Task: estimate the DFT-PBEsol result for ordered In0.75Ga0.25As (No. 156).
Answer: volume 26.9 Å³/atom

Task: estimate the PET-OMat-S (machine-learned potential) result for ordered Zr0.5Ti0.5Si (No. 31) ((010) biaxial strain, ε = -2%).
Answer: volume 16.0 Å³/atom

Q: What does rigid-ion Morse (force field) give for α-LiAlO2 (R-3m) (+1.2% biaxial strain in the (0001) plane)?
A: The volume is 8.1 Å³/atom.
In the lab, unstrained LiAlO2 (P41212) shows a volume of 10.52 Å³/atom (diffraction).

Task: estimate the DFT-PBEsol result for VWO5 (No. 107).
Answer: volume 16.4 Å³/atom